1. La4Sb3 (I-43d): DFT (PBEsol) a-axis lattice constant 9.568 Å [experiment: a = 9.63 Å (diffraction)]
2. beta-Si3N4 (P63/m), (0001) surface, 7.3 Å film: DFT-LDA electron affinity (EA) 4.37 eV [experiment: Si3N4 (amorphous): electron affinity = 2 eV]
3. Cd3S2Se(110) (Cmc2_1), 12.6 Å slab: DFT (PBEsol) E_surf 0.36 J m⁻²
4. Mg3Ru2(001) (P4_132), 7.0 Å slab: DFT (PBE) work function Φ 3.82 eV
5. YOI (yttrium oxyiodide) (P4/nmm): PBE+D3(BJ) bulk modulus K 36 GPa
6. rutile germanium dioxide(100), 8.9 Å slab: DFT-LDA IP 8.75 eV
7. GaInO6Sc2 (R3): DFT (PBEsol) GH 74.16 GPa, Young's modulus (Voigt–Reuss–Hill average) 196.4 GPa, elastic constant C11 310.2 GPa, elastic constant C12 162.2 GPa, elastic constant C13 123.1 GPa, elastic constant C33 254.3 GPa
8. Al2B4Mn3V (Cm): MACE-MPA-0 (machine-learned potential) heat of formation -0.53 eV/atom
9. SnSb2Te4 (R-3m), sheet, 2 layers: HSE06 hybrid DFT IP 4.91 eV
10. Si4TiV (F222): DFT (PBE) heat of formation -0.51 eV/atom
11. CuBiSCl2 (Cmcm), (100) surface, 8.0 Å film: PET-MAD-S 1.6 (machine-learned potential) E_surf 0.29 J m⁻²
12. NiPdSi2(100) (Pmn2_1), 5.1 Å slab: r2SCAN+rVV10 density of states within about 0.2 eV of the Fermi energy 0.351 states/eV per atom
13. beta-Sn-type indium antimonide, neutral indium-site vacancy, 32-atom supercell: DFT (PBEsol) (remark: doubtful) density of states within about 0.4 eV of the Fermi energy 0.419 states/eV per atom
14. FeS (iron(II) sulfide) (P4/nmm): vdW-DF-cx density of states within about 0.4 eV of the Fermi energy 0.588 states/eV per atom
15. Ba2ZrSnO6 (P4/mmm): r2SCANh calculated bandgap 3.85 eV [experiment: BaZr0.5Sn0.5O3 (alloy, Pm-3m): band gap = 4.2 eV (UV-vis diffuse reflectance at room temperature)]
16. C3GePb2Si2 (Fmm2): r2SCAN meta-GGA density of states within about 0.4 eV of the Fermi energy 0.280 states/eV per atom